First-principles data

Within AM05, RuCuAl [F-43m, cubic] (using the CoCuAl cell parameters) is found to have a calculated bandgap energy of 0.00 eV.
Within PW91, ZnSnO3 [R3c, rhombohedral] (-1.2% isotropic strain within the (0001) plane) is found to have a calculated bandgap energy of 1.13 eV. As measured, unstrained ZnSnO3 (R3c) has a band gap of 3.4 eV.
15R-ZnS [R3m, rhombohedral] (at a pressure of 3 GPa) was studied in HSE06, where its calculated bandgap energy equals 3.67 eV. In the lab, ZnS (zincblende, F-43m) at ambient pressure shows a band gap of 3.66 eV (300 K).
Within GGA-PBE, ordered Sn0.5Ge0.25Si0.25 [R3m, rhombohedral] (under uniaxial strain of +2.4% in the [11-20] direction) is found to have a calculated bandgap energy of 0.00 eV.
Within GGA-PBE, GeHfO4 [P-42_1m, tetragonal] is found to have a calculated bandgap energy of 2.13 eV.
Nb2CSb MAX phase [P63/mmc] was studied in LDA, where its calculated bandgap energy equals 0.00 eV.
Within GGA-PBEsol, Fe3NiC [Pm-3m] is found to have a calculated bandgap energy of 0.00 eV.
Within GGA-PBEsol, zinc-blende AlP [F-43m] is found to have a calculated bandgap energy of 1.45 eV. Experiment gives AlP (F-43m) a band gap of 2.45 eV (300 K, indirect absorption edge).
Pb2ZrSnO6 [Fm-3m, cubic] (at a pressure of 5 GPa) was studied in HSE06@PBE, where its calculated bandgap energy equals 3.67 eV.
Within GGA-PBEsol, B8 FeO is found to have a calculated bandgap energy of 0.00 eV.
GaAl2As3 [Imm2, orthorhombic] was studied in GGA-PBEsol, where its calculated bandgap energy equals 1.34 eV.
HfSnO4 [Cmmm] (+1% uniaxial strain along [100]) was studied in HSE06@PBE, where its calculated bandgap energy equals 3.84 eV.
ordered Ga0.5Al0.5N [R-3m, rhombohedral] was studied in HSE06, where its calculated bandgap energy equals 3.73 eV.
Within GW (G0W0@PBE), ordered GaSe0.25S0.75 [P3m1, trigonal] is found to have a calculated bandgap energy of 2.22 eV.
A sheet of SnGeS2 (on the lattice of SnGeSe2) was studied in rev-vdW-DF2, where its calculated bandgap energy equals 1.58 eV.
A sheet of BiTeI was studied in HSE06, where its calculated bandgap energy equals 2.14 eV.
Within LAK, Ni2Sn [P6_3/mmc, hexagonal] is found to have a calculated bandgap energy of 0.00 eV.
Within optB88-vdW, 8H-SiC [P63mc] (+1.5% uniaxial strain along [11-20]) is found to have a calculated bandgap energy of 1.79 eV. In the lab, unstrained SiC (8H, P63mc) shows a band gap of 2.86 eV (indirect, exciton gap).
Within LDA, NaLiNb2S6 [R32] is found to have a calculated bandgap energy of 0.00 eV.
Within GGA-PBEsol, CuAl5 [Pmmn] (at 1.5 GPa) is found to have a calculated bandgap energy of 0.00 eV.
Within GGA-PBE, zinc-blende ScN [F-43m, cubic] is found to have a calculated bandgap energy of 2.44 eV. Experimentally, ScN (Fm-3m) has a band gap of 0.9 eV.
Within GW (G0W0@LDA), tetragonal perovskite BaTiO3 (under uniaxial strain of -2% in the [001] direction) is found to have a calculated bandgap energy of 3.34 eV. Experimentally, unstrained BaTiO3 (perovskite, P4mm) has a band gap of 3.22 eV.
CaTaSbO6 [F-43m, cubic] was studied in LDA+U, where its calculated bandgap energy equals 3.36 eV.
CuAu-ordered GaP0.5As0.5 was studied in GW (G0W0@PBE), where its calculated bandgap energy equals 1.73 eV. In the lab, GaP0.5As0.5 (alloy, F-43m) shows a band gap of 2.0 eV (300 K).